DFT results

GGA-PBE gives chromium nitride in I4/mmm a mean atomic volume of 9 Å^3/atom. Experimentally, CrN (Fm-3m) has a volume of 8.92 Å³/atom (diffraction).

PET-OMat-S (machine-learned potential) predicts that In2CuNi3 in P-6m2 (remark: without LO-TO splitting) has a top zone-centre optical mode of 234 cm⁻¹.

PBE+D3(BJ) predicts that ZnMg2Cl6 in C2/m has a minimum first-shell distance around Mg of 2.497 angstrom and a largest Mg–ligand distance in the first coordination shell of 2.497 angstrom.

r²SCAN gives a sheet of HfSSe a calculated band gap of 1.3 eV.

GGA-PBEsol gives CuRu in Cmmm an a of 2.691 angstrom, a lattice constant b of 4.338 angstrom, a c-axis lattice parameter of 4.382 angstrom, a ρ of 10.69 g/cc, a mean nearest-neighbour (NN) spacing of 2.553 angstrom and a shortest Ru–X distance (X any atom) of 2.553 angstrom.

PET-OMat-S (machine-learned potential) predicts that Zn5La in P6/mmm has an enthalpy of formation of -0.3 eV/atom. In the lab, it shows a formation enthalpy of -188 kJ/mol (give or take 0.039, at 298 K, by solution calorimetry in tin).

PET-MAD-S 1.6 (machine-learned potential) predicts that AgLi5Cl6 in P-3m1 (under uniaxial strain of -1.5% in the [1-100] direction) has an energy relative to the unstrained structure of 0.619 meV per atom and a uniaxial stress (tension positive) of -0.769 GPa.

SevenNet-l3i5 (machine-learned potential) predicts that TiHfSi2O8 in I-4m2 has a mean atomic volume of 10 Å^3/atom.

PET-OMAD-S (machine-learned potential) predicts that Sn7Si in P3m1 (biaxially strained by +1.5% in the (10-10) plane, cell otherwise fixed) has an energy relative to the unstrained structure of 4.566 meV per atom and an average in-plane stress (σ_xx + σ_yy)/2 (tensile > 0) of 1.427 GPa.

GGA-PBEsol predicts that Cu2LiF5 in Cmcm (under uniaxial strain of +2.4% in the [001] direction) has a total magnetic moment per atom of 0.2 μB per atom.

PET-OMAD-S+D3(BJ) (machine-learned potential) predicts that Sc2Ga2AlN5 in R3m has a minimum optical phonon frequency ω_min at the Γ point (imaginary modes negative) of 110.9 cm⁻¹.

GGA-PBEsol gives PtRu3 in Pmm2 an electronic density of states near the Fermi level (within about 0.2 eV) of 1.069 states/eV per atom and an average band velocity magnitude at E_F of 3.872 10⁵ m/s.

PET-OMat-S (machine-learned potential) gives WTiSi4 in Amm2 a VRH shear modulus G of 69.96 GPa, an E_VRH of 181.8 GPa, an isotropic Poisson ratio (VRH) of 0.299, a longitudinal wave speed c_L in a polycrystal of 6.029 km/s, a transverse acoustic velocity v_T in polycrystalline form of 3.228 km/s and a θ_D^el of 443.4 K.

GGA-PBEsol gives Ga7P4As3 in R3 ((0001) plane strained biaxially by +0.5%) a mean atomic volume of 21 Å^3/atom.

GGA-PBE predicts that niobium digermanide in Cmcm has a mean atomic volume of 17 Å^3/atom.

GFN1-xTB (tight binding) gives beta-silicon nitride (under uniaxial strain of +2% in the [1-100] direction) an energy relative to the unstrained structure of 3.292 meV per atom and a uniaxial stress (tension positive) of 4.719 GPa.

PET-MAD-S 1.6 (machine-learned potential) gives AlGa2Sc3N6 in C2/m a mean atomic volume of 10 Å^3/atom.

LAK gives RuBiO3 in R3c (remark: doubtful: it includes the strain energy of another functional's geometry) an enthalpy of formation of -1.2 eV/atom.

GGA-PBE predicts that PbCdAs2 in P-4m2 (remark: without LO-TO splitting) has a top zone-centre optical mode of 184 cm⁻¹.

GGA-PBE gives alarsite (aluminum arsenate) ((0001) plane strained biaxially by +1%) an a of 5.188 angstrom, a c-axis lattice parameter of 11.43 angstrom, a ρ of 3.102 g/cc, a mean nearest-neighbour (NN) spacing of 1.721 angstrom, a minimum first-shell distance around As of 1.708 angstrom and a largest As–ligand distance in the first coordination shell of 1.712 angstrom. Experiment gives unstrained AlAsO4 (P3121) a density of 3.25 g/cm³. Experiment gives unstrained AlAsO4 (hexagonal, P3121) a = 5.04, c = 11.24 Å.

LDA gives BiAlAg2Co2 in P3m1 an electronic density of states near the Fermi level (within about 0.2 eV) of 1.179 states/eV per atom, a degree of spin polarisation around E_F of -63.58 % and a highest spin magnetic moment among all atomic sites of 1.291 μ_B.

GGA-PBEsol gives cubic perovskite AlBiO3 (initial symmetry R-3m) a ρ of 8.913 g/cc, a mean nearest-neighbour (NN) spacing of 2.032 angstrom, an a of 3.754 angstrom and a shortest Bi–X distance (X any atom) of 2.654 angstrom. When AlBiO3 (perovskite, R3c) is measured, the density is 8.201 g/cm³ (from unit-cell volume).

r²SCAN gives IrPdRuSi6 in P3m1 (remark: doubtful: it includes the strain energy of another functional's geometry) an enthalpy of formation of -0.3 eV/atom.

GGA-PBE predicts that cubic perovskite lanthanum aluminate has a ρ of 6.409 g/cc, a mean nearest-neighbour (NN) spacing of 2.064 angstrom, an a of 3.812 angstrom and a ⟨d_NN⟩ (La site, 12-fold coordination) of 2.696 angstrom. In experiments on it, a = 3.791 Å (cubic perovskite). In experiments on LaAlO3 (rhombohedral perovskite, R-3c), the density is 6.51 g/cm³.